DFT results

Within DFT (PBEsol), the (11-22) Hf5Si3B surface in P6_3/mcm is found to have an E_vac − EF of 3.86 eV.

the (001) CsNa7Br2 surface in P4/mmm was studied in r²SCAN+rVV10, where its E_vac − EF equals 2.15 eV.

Within DFT (r2SCAN), the (21-30) Li2MgGa4 surface in P6_3/mmc is found to have an E_vac − EF of 3.69 eV.

Measurements on Zr (P63/mmc) find a work function of 4.05 eV (photoelectric measurement). Within r²SCAN+D4, the (20-21) omega-Zr surface is found to have an E_vac − EF of 3.19 eV.

The (001) surface of Sr3Ag8TiNb3O13 in P4/nmm was studied in r²SCAN+rVV10, where its E_vac − EF equals 4.71 eV.

the (110) YMnCo4 surface in I-4m2 was studied in DFT (r2SCAN), where its E_vac − EF equals 4.03 eV.

Within DFT (r2SCAN), the (110) PtAlSi surface in F-43m is found to have an E_vac − EF of 4.80 eV.

The (20-21) surface of MnBe3 in P63/mmc was studied in DFT (r2SCAN), where its E_vac − EF equals 4.63 eV.

Within DFT (r2SCAN), the (110) GdFePd6 surface in Fm-3m is found to have an E_vac − EF of 4.05 eV.

Within r²SCAN+rVV10, the (311) surface of Tm5S7 in C2/m is found to have an E_vac − EF of 3.22 eV.

Within DFT (r2SCAN), the (110) WMoTc2 surface in Fm-3m is found to have an E_vac − EF of 4.73 eV.

Within DFT (r2SCAN), the (10-14) ScV3B8 surface in P6/mmm is found to have an E_vac − EF of 4.39 eV.